Crystal; Space group; System; Theory; Remark; Result; measured
monoclinic BaVI4; P2/m, No. 10; spin-parallel state; TPSSh; -; magnetic moment 0.5 μB/atom; -
trigonal Ni2PtAl3; P3m1, No. 156; +0.5% equibiaxial strain in (10-10); r²SCAN; -; "c-axis lattice parameter 12.15 Å; ρ 8.083 g cm⁻³; mean distance to the closest neighbouring atom 2.471 Å; min. Ni–1NN distance 2.418 Å; longest center-to-vertex distance in the Ni coordination polyhedron 2.785 Å; ε_⊥ (normal to the (10-10) plane) -0.489 %"; -
triclinic C22H4F8O2; P-1, No. 2; 2 GPa; r2SCAN+D3(BJ); -; "unit-cell parameter a 4.840 Å; b-axis length 5.094 Å; c-axis lattice parameter 14.27 Å; ρ 2.185 g cm⁻³; mean distance to the closest neighbouring atom 1.276 Å; min. H–1NN distance 1.077 Å"; C22H4F8O2 (P-1): a = 4.894, b = 5.627, c = 14.684 Å (single crystal, 296 K, single-crystal X-ray diffraction, on the paper's own axes)
rhombohedral Cr4TiC5; R-3m, No. 166; -; PET-OMat-S (machine-learned potential); -; atomic volume 9 Å3/atom; -
rhombohedral CaPdAlGe; R3m, No. 160; -; PBEsol; -; "DOS within ~0.2 eV of E_F 0.526 states/eV per atom; ⟨v_F⟩ 4.983 10⁵ m/s"; -
cubic TiTaFeCo; F-43m, No. 216; -3% equibiaxial strain in (001); r²SCAN; doubtful; "orbital moment of the most magnetic element 0.061 μ_B; E_strain 25.91 meV per atom; average in-plane stress (σ_xx + σ_yy)/2 (tensile > 0) -10.33 GPa"; -
cubic BaTiO3; Pm-3m, No. 221; 8 GPa; GW (G₀W₀@PBEsol); -; computed band gap E_g 3.3 eV; BaTiO3 (Pm-3m) at ambient pressure: band gap = 3.41 eV (thermal gap from high-temperature equilibrium conductivity (above 600 C), conductivity minimum vs PO2)
cubic Sn3Ga; Pm-3m, No. 221; -; HISS; -; "DOS within ~0.2 eV of E_F 0.472 states/eV per atom; second-order elastic constant C11 43.83 GPa; second-order elastic constant C12 55.00 GPa; second-order elastic constant C44 9.19 GPa"; -
orthorhombic ordered Hf0.5Zr0.5CoZn; Amm2, No. 38; -; PET-OMat-S (machine-learned potential); -; bulk modulus B 138 GPa; -
SrEu3Mg4; P4/mmm; -; HSE06; -; atomic volume 36 Å3/atom; -
K4Mg2SnSi; Amm2; -; HSE06; -; computed band gap E_g 0.5 eV; -
tetragonal Ca3V2O7; I4/mmm, No. 139; -; r2SCAN+rVV10; doubtful: it includes the strain energy of another functional's geometry; formation energy from the elements -3.1 eV/atom; -